Calculated properties

Task: estimate the GGA-PBEsol result for InAlPAs in P3m1 (+4.5% shear strain between [1-100] and [0001]).
Answer: lowest optical phonon at the zone centre (negative if imaginary) 39.81 cm⁻¹

Q: What does r2SCAN+rVV10 give for Sr2CuIrIn4 in Amm2?
A: The formation energy is -0.45 eV/atom.

Q: What does r²SCAN give for VRh in Pm-3m?
A: The density of states within about 0.2 eV of the Fermi level is 1.126 states/eV per atom, the mean Fermi velocity is 3.324 10⁵ m/s, the spin polarisation near the Fermi level is 78.04 % and the largest spin moment on one atom is 1.583 μB.

Task: estimate the GGA-PBEsol result for YLa in P-6m2.
Answer: resistivity times mean free path, ρλ (mean over directions) 11.10 10⁻¹⁶ Ω m², resistivity times mean free path, ρλ (in the basal plane) 11.81 10⁻¹⁶ Ω m², resistivity times mean free path, ρλ (along c) 9.904 10⁻¹⁶ Ω m², Poisson's ratio (Hill average) 0.285, longitudinal speed of sound in a polycrystal 3.146 km/s and transverse speed of sound in a polycrystal 1.724 km/s

Q: What does HSE06 give for SrCa2SSe2 in Immm (remark: doubtful: it includes the strain energy of another functional's geometry)?
A: The energy of mixing from Sr3SSe2 and Ca3SSe2 in the Immm structure is 13.39 meV/atom.

Task: estimate the GGA-PBEsol result for VPd2Ni in P4/mmm (lattice parameters set to VPd2Au values).
Answer: magnetic moment 0.02 μB/atom

In experiments on ZnGa2Se4 (I-4), the highest zone-centre phonon is 259 cm⁻¹ (room-temperature Raman).
Q: What does r²SCAN give for defect chalcopyrite zinc selenogallate in I-4 (remark: without LO-TO splitting)?
A: The highest zone-center phonon is 254 cm-1.

Task: estimate the GGA-PBEsol result for Sc6Ir3RuTl2 in I4mm.
Answer: volume 18.3 Å³/atom

Q: What does RPA@r2SCAN give for YAl2GaN4 in Pmm2?
A: The formation energy is -1.20 eV/atom.

Q: What does LDA give for rutile plumbic oxide (+1.5% strain applied along the [100] axis) (remark: doubtful: the cells may differ in a second way, such as a distortion that only some of them made, so their differences needn't come from the stated change)?
A: The lowest optical phonon at the zone centre (negative if imaginary) is 88.80 cm⁻¹.

Task: estimate the r2SCAN+D3(BJ)-ATM result for VSi5C6 in P3m1.
Answer: magnetic moment 0.08 μB/atom

Q: What does PBEsol+DMFT give for Mg3CuNi2In3 in P-62m?
A: The largest lasting moment of a d shell in the paramagnet is 0.031 μB, the largest instantaneous moment of a d shell is 0.923 μB and the mass enhancement of the quasiparticles is 1.130.